As measured, InP (F-43m) has a shear modulus of 34 GPa, a Young's modulus of 89 GPa, a Poisson's ratio of 0.292 (isotropic average of measured elastic constants), a longitudinal speed of sound of 5.13 km/s and a transverse speed of sound of 3.1 km/s. GFN1-xTB (tight binding) gives InP (space group P63/mmc) a polycrystalline shear modulus in the Voigt-Reuss-Hill approximation of 41.13 GPa, an E_Hill of 107.3 GPa, an energy difference ΔE with respect to the wurtzite phase of 98.09 meV/atom, an isotropic Poisson ratio (VRH) of 0.304, a polycrystalline longitudinal sound velocity of 4.988 km/s and a transverse sound velocity vt of the polycrystalline aggregate of 2.645 km/s.

GGA-PBE predicts that IrIn6Si2O8 (space group Fm-3m) (-1.2% biaxial strain in the (001) plane) has a mean atomic volume of 15 A^3/atom.

GGA-PBE gives GaAl2AsSb2 (space group P3m1) (-1.5% biaxial strain in the (0001) plane) a frequency of the lowest Γ-point optical mode (negative values denote imaginary frequencies) of 43.34 cm⁻¹.

r2SCAN+rVV10 gives LiCaP (space group P-62m) (remark: doubtful: it includes the strain energy of another functional's geometry) a formation enthalpy of -1.2 eV per atom.

optB88-vdW predicts that Sb2Sr2ZnFe2O8 (space group I4/mmm) has a max. atomic spin moment ms of 2.475 Bohr magnetons.

As measured, HAlO2 (Pnma) has a = 9.421, b = 2.845, c = 4.401 Å (diffraction, on the paper's own axes) and a density of 3.44 g/cm³ (diaspore, printed as specific gravity). PBE+D3(BJ) gives diaspore (HAlO2) (space group Pnma) a unit-cell parameter a of 9.440 Å, a cell length b of 2.853 Å, a length of lattice vector c of 4.384 Å, a calculated density of 3.375 g/cm^3, an average nearest-neighbor distance of 1.373 Å and a minimum distance from Al to any other atom of 1.867 Å.

GLLB-SC gives Ge3SiO8 (space group C2/m) (-0.8% uniaxial strain along [001]) an effective mass of electrons of 0.34 m_0.

vdW-DF-C09 gives Na2TaNbO6 (space group R3) a mean atomic volume of 12 A^3/atom.

PET-OMat-S (machine-learned potential) predicts that ZrTiAs2 (space group P-6m2) (P-6m2 order with 27% unlike pairs) has a mean atomic volume of 19 A^3/atom.

Experimentally, La3AgSiS7 (P63) has a volume of 22.67 Å³/atom (293 K, diffraction). GGA-PBE gives La3AgSiS7 (space group P63) a mean atomic volume of 23 A^3/atom.

GGA-PBE predicts that NbMo (space group Cmmm) (at 8 GPa) has a longest Nb bond length in the first coordination shell of 2.773 Å and a (V − V0)/V0 of -3.415 %.

PBE+D3(BJ) gives B6N5P (space group P-6m2) an effective mass of electrons of 0.11 m_0.

In the lab, MgO (Fm-3m) at ambient pressure shows a static permittivity of 9.65 (298 K, dielectric measurement). r²SCAN gives MgO (at 5 GPa) a static dielectric constant ε0 of 9.

GGA-PBE gives VMnNiSi (space group I-4m2) (at 16 GPa) a unit-cell parameter a of 3.941 Å, a length of lattice vector c of 5.572 Å, a calculated density of 7.392 g/cm^3, an average nearest-neighbor distance of 2.413 Å and a mean distance between the manganese site and the 14 closest atoms of 2.573 Å.

GGA-PBEsol gives SrRuPt (space group Imma) a mean atomic volume of 19 A^3/atom.

PET-MAD-S 1.6 (machine-learned potential) gives TiNb4C2N3 (space group R3m) a formation enthalpy of -1.1 eV per atom.

GGA-PBE gives Mg4LaCo (space group P-62m) a formation enthalpy of 0.0 eV per atom.

Experimentally, HgI (I4/mmm) has a band gap of 2.37 eV (at 300 K, by optical absorption, on a single crystal). DFT-LDA predicts that moschelite (HgI) has a theoretical E_gap of 1.3 eV.

PBE+D3(BJ) gives Cs2ZnS2 (space group Ibam) (+4.5% biaxial strain in the (001) plane) a mean atomic volume of 34 A^3/atom.

MACE-MPA-0 (machine-learned potential) predicts that HfTi5N6 (space group P-1) (-2.4% biaxial strain in the (100) plane) has an energy relative to the unstrained structure of 22.84 meV/atom and an average in-plane normal stress (+ tensile, − compressive) of -16.28 GPa.

GGA-PBEsol predicts that PdTi2GeSi2 (space group P4mm) (at 4 GPa) has a mean atomic volume of 14 A^3/atom.

GGA-PBEsol predicts that ordered Mg0.625Cd0.375Te (space group P222) has a calculated density of 4.558 g/cm^3, an average nearest-neighbor distance of 2.791 Å, a unit-cell parameter a of 6.447 Å, a cell length b of 6.465 Å, a length of lattice vector c of 12.93 Å and a mean distance between the tellurium site and the 4 closest atoms of 2.797 Å.

rev-vdW-DF2 predicts that Si5C3 (space group Pm) has a mean atomic volume of 13 A^3/atom.

PET-OMat-S+D3(BJ) (machine-learned potential) predicts that Cu3TaTe3Se (space group R3m) (+1.2% biaxial strain in the (10-10) plane) has a mean atomic volume of 24 A^3/atom.